Within r2SCAN+D3(BJ), Mo₂S₂SeTe in Cm (+1% isotropic strain within the (100) plane) (remark: without LO-TO splitting) is found to have an ω_max(Γ) of 427 cm⁻¹.

Within DFT (PBEsol), AgRbTe in P6₃/mmc (remark: without LO-TO splitting) is found to have an ω_max(Γ) of 146 cm⁻¹.

Within DFT (r2SCAN), C₂LiLuO₆ in R3̄ (ε_[0001] = +1.6%, uniaxial) (remark: without LO-TO splitting) is found to have an ω_max(Γ) of 1445 cm⁻¹.

Within hybrid DFT (HSE06), Ba2GeTe4 in P21/m (remark: without LO-TO splitting) is found to have an ω_max(Γ) of 241 cm⁻¹.

AsGa₃InSb₃ in Pmm2 ([100] axis strained by +1.5%, remaining dimensions unchanged) was studied in DFT (PBEsol) (remark: without LO-TO splitting), where its ω_max(Γ) equals 229 cm⁻¹.

F₆SnSr in P312 (under +3.6% shear between [112̄0] and [11̄00]) was studied in r2SCAN+D3(BJ)-ATM (remark: without LO-TO splitting), where its ω_max(Γ) equals 592 cm⁻¹.

Cl₆NS₂Sb in Immm (at 1 gigapascals) was studied in PET-OMat-S+D3(BJ) (machine-learned potential) (remark: without LO-TO splitting), where its ω_max(Γ) equals 1501 cm⁻¹.

Within DFT (r2SCAN), Ba3Ti2O7 in Fmm2 (-1.5% uniaxial strain along [010]) (remark: without LO-TO splitting) is found to have an ω_max(Γ) of 644 cm⁻¹.

pyrite-type RuTe₂ (at 3 gigapascals) was studied in DFT (PBEsol) (remark: without LO-TO splitting), where its ω_max(Γ) equals 247 cm⁻¹. Experimentally, RuTe2 (Pa-3) at ambient pressure has a highest zone-centre phonon of 247 cm⁻¹ (single crystal, 80 K, far-infrared reflectance peak).

Within hybrid DFT (HSE06), RhTi₂Zn in Fm3̄m (remark: without LO-TO splitting) is found to have an ω_max(Γ) of 235 cm⁻¹.

Within DFT (PBEsol), HfRh2Pd in P4/mmm (remark: without LO-TO splitting) is found to have an ω_max(Γ) of 217 cm⁻¹.

Al₂As₅In₄P in P3m1 was studied in PET-MAD-S 1.6 (machine-learned potential) (remark: without LO-TO splitting), where its ω_max(Γ) equals 420 cm⁻¹.